Calculated properties

Crystal & Symmetry & Case & Functional & Remark & Result & measured \\
\hline
alpha-SnO & No. 129 & - & DFT-LDA & - & atomic volume 17 Å^3/atom & volume = 18.13 Å³/atom (296 K, diffraction) \\
MgGeSn2O6 & R3 & - & GGA-PBE & - & elastic stiffness coefficient c$_{33}$ 140.0 GPa; elastic stiffness coefficient c$_{44}$ 43.92 GPa; Hill-averaged Poisson ratio 0.330; aggregate compressional wave velocity V$_{P}$ 5.720 km s⁻¹; isotropic aggregate V$_{S}$ 2.883 km s⁻¹; Debye temperature from elastic constants 412.6 K & - \\
Ge$_{2}$STe & No. 8 & - & GGA-PBE & - & a-axis lattice constant 7.470 Å; lattice constant b 4.030 Å; lattice parameter c 6.891 Å; density ρ 5.154 g/cm³; average nearest-neighbor distance ⟨d$_{NN}$⟩ 2.601 Å; angle β between the conventional lattice vectors a and c 108.7 ° & - \\
SnSiGe$_{2}$ & No. 156 & bismuth atom occupying a tin lattice site (next to 4 Ge), site fraction 1/8 & DFT-LDA & - & theoretical energy gap between occupied and unoccupied states 0.000 eV & - \\
La$_{3}$TiO$_{6}$ & No. 189 & - & GGA-PBEsol & - & atomic volume 20 Å^3/atom & - \\
Mg$_{3}$P$_{2}$ & No. 164 & (11-20) face, slab thickness = 10.3 Å & PET-OMat-S (machine-learned potential) & - & γ$_{surf}$ 0.8 J/m² & - \\
Al$_{3}$As$_{2}$Sb & No. 119 & (100) face, slab thickness = 8.3 Å & GGA-PBE & - & CBM depth below vacuum 4.2 eV & - \\
antifluorite Mg2Ge & Fm-3m & (311) surface, 17.3 Å film & LAK & doubtful: it includes the strain energy of another functional's geometry & γ$_{surf}$ 1.2 J/m² & - \\